Simulation summary

- K2VBr3F in Immm: DFT-PBEsol (remark: not the ground state) net moment 0.43 μB/atom
- tetragonal Zr3GeO8 in I-42m, #121, +2% biaxial strain in the (110) plane, other dimensions held: DFT-r2SCAN calculated smallest direct gap 4.653 eV
- trigonal TaHfS3Se in P3m1, #156: DFT-HSE06 density of states within about 0.2 eV of the Fermi level 0.339 states/eV per atom
- Zr2TiCu in P4/mmm: DFT-PBEsol elastic constant C13 101.7 GPa, elastic constant C33 152.4 GPa, elastic constant C44 67.89 GPa, Poisson's ratio (Hill average) 0.324, longitudinal speed of sound in a polycrystal 5.153 km/s, transverse speed of sound in a polycrystal 2.632 km/s
- TiOsIrIn in F-43m: DFT-r2SCAN density of states within about 0.2 eV of the Fermi level 0.200 states/eV per atom, mean Fermi velocity 1.642 10⁵ m/s, shear modulus (Hill average) 114.5 GPa, Young's modulus (Hill average) 296.1 GPa, elastic constant C11 364.4 GPa, elastic constant C12 174.8 GPa
- orthorhombic ScIr2AgB2 in Cmmm, #65: DFT-r2SCAN density 11.28 g/cm³, mean distance to the nearest neighbour 2.318 Å, lattice constant a 5.391 Å, lattice constant b 9.248 Å, lattice constant c 3.301 Å, mean distance from the Ag site to its 4 nearest neighbours 2.530 Å
- rhombohedral CsAg2RhCl6 in R-3, #148: DFT (LDA) (remark: doubtful: it includes the strain energy of another functional's geometry) energy of formation -0.96 eV/atom
- Al4N3Sb in Pmm2: DFT-PBEsol energy of formation -0.81 eV/atom
- orthorhombic Li2GeSe2Te in Imm2, #44: DFT-HSE06 calculated smallest direct gap 2.057 eV
- delta-gallium(II) selenide in P63mc, #186, +2% uniaxial strain along [1-100], other dimensions held: r2SCAN0 calculated smallest direct gap 2.505 eV; vs observed: GaSe (P63mc): band gap = 3.0 eV (film, 2 layers, 77 K, scanning tunnelling spectroscopy)
- Hf4Ir4BiSb3 in P-43m: DFT-HSE06 mean electron mass 0.18 m_e
- orthorhombic Ru3Pd3Ge2Si in Amm2, #38: DFT-r2SCAN volume 14.4 Å³/atom
- tetragonal Hf2MoCu in P4/mmm, #123: PET-MAD-S 1.6 (machine-learned potential) elastic constant C44 55.22 GPa, Poisson's ratio (Hill average) 0.323, longitudinal speed of sound in a polycrystal 3.975 km/s, transverse speed of sound in a polycrystal 2.034 km/s, elastic Debye temperature 260.9 K
- trigonal Ti2MoC2Si in P3m1, #156: DFT-r2SCAN energy of formation -0.66 eV/atom
- K2SrCdNiS4 in Cm: DFT-PBEsol density 3.391 g/cm³, mean distance to the nearest neighbour 2.604 Å, lattice constant a 15.79 Å, lattice constant b 4.055 Å, lattice constant c 7.669 Å, β of the conventional cell 111.9 °
- trigonal Hf2Nb3N4 in P-3m1, #164: OFR2 density of states within about 0.2 eV of the Fermi level 0.345 states/eV per atom
- trigonal La6Cu2SiGeSe14 in P3, #143: r2SCAN+D3(BJ) energy of formation -1.68 eV/atom
- tetragonal TaVWRu in P4mm, #99: DFT-HSE06 (remark: without LO-TO splitting) top optical phonon 324 cm-1
- rhombohedral HgBe4Se2Te3 in R3m, #160: DFT-r2SCAN calculated band gap 0.57 eV
- Ba2CaNbO6 in C2/m, -4.5% uniaxial strain along [100]: DFT-PBEsol volume 14.7 Å³/atom
- trigonal Pt3Li2 in P-3m1, #164: PET-MAD-S 1.6 (machine-learned potential) (remark: without LO-TO splitting) top optical phonon 439 cm-1
- orthorhombic lithium hydrogen selenide in Amm2, #38: LDA+SOC calculated band gap 1.52 eV
- tetragonal LaRuSn in P4/nmm, #129: HSE12s calculated band gap 0.00 eV
- rhombohedral Ni5Pb in R32, #155: MACE-MPA-0 (machine-learned potential) elastic constant C44 42.58 GPa, Poisson's ratio (Hill average) 0.357, longitudinal speed of sound in a polycrystal 4.483 km/s, transverse speed of sound in a polycrystal 2.111 km/s, elastic Debye temperature 302.4 K